{"formula": "kesterite copper zinc tin sulphide", "case": "neutral Cu vacancy, site 2c at 0 0.5 0.25, Cu-rich", "xc": "r²SCAN", "formation energy without structural relaxation [eV]": 0.78}
{"formula": "FeSbO2F2", "sg": "C2/c", "xc": "r2SCAN+U", "V/N [A^3/atom]": 13.3, "expt.": "volume 13.15 Å³/atom (293 K, diffraction)"}